When A15 V3Si (Pm-3n, #223) is calculated with r2SCAN+rVV10, the volume is 12.7 Å³ per atom. Experiment gives V3Si (Pm-3n) a volume of 13.30 Å³/atom (diffraction).

We ran AM05 on rock-salt YbP and found that its volume is 21.0 Å³ per atom. As measured, it has a volume of 21.39 Å³/atom (diffraction).

We ran vdW-DF2 on tetragonal LiYF4 (lithium yttrium fluoride) (I41/a, #88) and found that its volume is 12.6 Å³ per atom. Experiment gives LiYF4 (I41/a) a volume of 11.93 Å³/atom (diffraction).

When orthorhombic BeBr2 (beryllium bromide) (Ibam, #72) is calculated with DFT (PBE), the volume is 35.9 Å³ per atom. Measurements on it find a volume of 26.77 Å³/atom (diffraction).

When Cu2CdSiS4 (Pmn21) is calculated with revPBE+D3, the volume is 18.5 Å³ per atom. In experiments on Cu2CdSiS4 (Pmn21), the volume is 19.24 Å³/atom (diffraction).

When monoclinic K1 S8 Sb5 (Pc, #7) is calculated with r2SCANh, the volume is 27.3 Å³ per atom.

We ran BEEF-vdW on full-Heusler Ni2TiSn and found that its volume is 14.5 Å³ per atom. In the lab, it shows a volume of 14.11 Å³/atom (diffraction).

We ran revPBE on triclinic B4 K2 O7 (P-1, #2) and found that its volume is 13.0 Å³ per atom. Experiment gives B4 K2 O7 (P-1) a volume of 11.92 Å³/atom (diffraction).

We ran B3LYP on cubic Nb-Ir compound Nb3Ir (Pm-3n, #223) and found that its volume is 17.5 Å³ per atom. In the lab, Nb3Ir (Pm-3n) shows a volume of 16.92 Å³/atom (diffraction).

We ran r2SCANh on Er (P63/mmc) and found that its volume is 31.5 Å³ per atom. Experiment gives Er (P63/mmc) a volume of 30.50 Å³/atom (43 K, diffraction).

When Ag2In2GeSe6 (Cc) is calculated with rVV10, the volume is 27.5 Å³ per atom. Experimentally, Ag2In2GeSe6 (Cc) has a volume of 25.76 Å³/atom (diffraction).

When chalcopyrite CdSnAs2 is calculated with r2SCAN0, the volume is 27.8 Å³ per atom.